C4H12AuN (P4/nmm): calculated and measured properties

### Volume
| source | value | notes |
|---|---|---|
| r2SCAN+rVV10 | 8.34 Å³/atom | calculated |
| expt. | 8.71 Å³/atom | 93 K, diffraction |